* ScTaPt4Ga2 (P-6m2, No. 187), at 3 GPa: r2SCAN meta-GGA mean atomic volume 16.4 Å³/atom
* CoNi3Se4 (P-43m): DFT-LDA compression modulus 52 GPa
* InGeO3 (P-31m): DFT (PBEsol) minimum optical phonon frequency ω_min at the Γ point (imaginary modes negative) 79.25 cm-1, average high-frequency dielectric constant 4.298, static refractive index n(0) averaged over directions 2.073
* Ge2SSe (Pmn21), +1.6% biaxial strain in the (010) plane: rev-vdW-DF2 mean atomic volume 22.7 Å³/atom
* La2Y4Li5Cu (I4/mmm, No. 139): SevenNet-l3i5 (machine-learned potential) Hill-averaged shear modulus G_H 9.86 GPa, Young's modulus E in the Hill approximation 26.90 GPa, elastic stiffness constant C11 49.71 GPa, elastic stiffness constant C12 26.09 GPa, elastic stiffness constant C13 27.71 GPa, elastic stiffness constant C33 38.27 GPa
* KNaZnCdSbAs (P3m1, No. 156): GW (G0W0@HSE06) calculated VBM–CBM gap 0.97 eV
* NbNi2Al5 (I4/mmm): r2SCAN meta-GGA ΔE_f -0.56 eV per atom
* Co2AgCu3 (P4/mmm, No. 123), lattice fixed to that of Pt2AgCu3: DFT (PBEsol) calculated VBM–CBM gap 0.00 eV
* Al3Se4 (R-3m, No. 166): optB88-vdW DOS near E_F (about ±0.2 eV) 0.174 states/eV per atom
* orthorhombic tridymite (SiO2) (C2221, No. 20), ε_[100] = -1%, uniaxial: PET-OMat-S (machine-learned potential) mean atomic volume 15.4 Å³/atom [experiment: unstrained SiO2 (C2221): volume = 15.08 Å³/atom (diffraction)]
* B4P3As (I-42m, No. 121), ε_[001] = -3%, uniaxial: DFT (PBEsol) mean atomic volume 11.8 Å³/atom
* Ga3AlNAs3 (P3m1, No. 156): r2SCAN meta-GGA DOS near E_F (about ±0.2 eV) 0.059 states/eV per atom
* TiO (P-62m, No. 189), biaxially strained by -1.5% in the (0001) plane: GFN1-xTB (tight binding) strain energy 5.051 meV atom⁻¹, average in-plane stress (tensile positive) -6.165 GPa
* IrCu5 (R32, No. 155): PET-OMat-S (machine-learned potential) mean atomic volume 12.4 Å³/atom
* Ti2CuAl (Pmmm, No. 47), biaxially strained by +3% in the (001) plane, cell otherwise fixed: DFT (PBEsol) DOS near E_F (about ±0.2 eV) 0.878 states/eV per atom, strain energy 22.40 meV atom⁻¹, average in-plane stress (tensile positive) 7.825 GPa
* PtNO2F6 (Cmmm, No. 65), at 6 GPa: DFT-LDA net spin moment 0.00 Bohr magnetons per atom
* Mg4La2AuAg (Amm2), +1.2% biaxial strain in the (010) plane: r2SCAN meta-GGA DOS near E_F (about ±0.4 eV) 0.620 states/eV per atom, strain energy 1.215 meV atom⁻¹, average in-plane stress (tensile positive) 0.593 GPa
* CsCl-type NiMn, biaxially strained by +0.5% in the (001) plane: DFT (PBEsol) theoretical density 7.989 g cm⁻³, nearest-neighbor distance averaged over all atoms 2.485 Å, shortest Ni nearest-neighbour distance 2.485 Å, maximum first-shell Ni–neighbour separation r_max 2.485 Å, perpendicular strain ε_⊥ along the (001) normal -1.026 %
* FePtNi14 (Amm2, No. 38), biaxially strained by -1.5% in the (100) plane: r2SCAN meta-GGA net spin moment 0.87 Bohr magnetons per atom
* RuCo4Ni5 (P3m1, No. 156): r2SCAN meta-GGA ΔE_f 0.08 eV per atom
* Cu5Zn4Sn (P4/mmm): r2SCAN meta-GGA DOS near E_F (about ±0.2 eV) 0.262 states/eV per atom
* Cs2NaInCl6 (Fm-3m, No. 225): PET-OMat-S (machine-learned potential) polycrystalline longitudinal sound velocity 3.117 km s⁻¹, isotropic aggregate V_S 1.776 km s⁻¹, Debye temperature from elastic wave velocities 186.9 K
* Ba2ZnO3 (P-3m1, No. 164): rMS-RPBEl calculated VBM–CBM gap 2.04 eV
* C4H10F4SiS2 (P21/c, No. 14): r²SCAN+D3(BJ) calculated minimum vertical band gap 5.613 eV
* Ti2MnPd2CoAl2 (P-4m2, No. 115): PET-OMat-S (machine-learned potential) elastic stiffness constant C44 84.39 GPa, Poisson's ratio (Voigt–Reuss–Hill average) 0.326, polycrystalline longitudinal sound velocity 5.805 km s⁻¹, isotropic aggregate V_S 2.950 km s⁻¹, Debye temperature from elastic wave velocities 409.9 K
* CuMn2GeO6 (R3, No. 146): PET-OMat-S (machine-learned potential) minimum optical phonon frequency ω_min at the Γ point (imaginary modes negative) 91.20 cm-1
* ScAgCu2F8 (I-4, No. 82), biaxially strained by +3.6% in the (001) plane: r2SCAN meta-GGA largest atomic spin magnetic moment 0.770 Bohr magnetons, strain energy 15.45 meV atom⁻¹, average in-plane stress (tensile positive) 5.538 GPa
* HfZrMo4O16 (C2, No. 5), biaxially strained by -1% in the (001) plane: r2SCAN meta-GGA strong-absorption edge at α = 10 × 10⁴ cm⁻¹ 3.703 eV, reflectance at 589 nm 17.33 %, n(589 nm) 2.426, extinction coefficient κ (λ = 589 nm) 0.000, n(193 nm) 2.064, extinction coefficient κ (λ = 193 nm) 1.193
* AgZnPS2O2 (C2, No. 5): SG4 average electron effective mass 0.31 m_e
* Ti2S (P63/mmc, No. 194), lattice fixed to that of Ti2Se: HSE06 hybrid DFT elastic stiffness constant C33 244.1 GPa, elastic stiffness constant C44 86.27 GPa, Poisson's ratio (Voigt–Reuss–Hill average) 0.270, polycrystalline longitudinal sound velocity 6.434 km s⁻¹, isotropic aggregate V_S 3.613 km s⁻¹, Debye temperature from elastic wave velocities 464.1 K
* GeIrF6 (P3): DFT (PBEsol) ΔE_f -1.72 eV per atom
* MgAg2SiTe4 (I-42m, No. 121), ε_[110] = -0.5%, uniaxial: r2SCAN meta-GGA calculated VBM–CBM gap 0.95 eV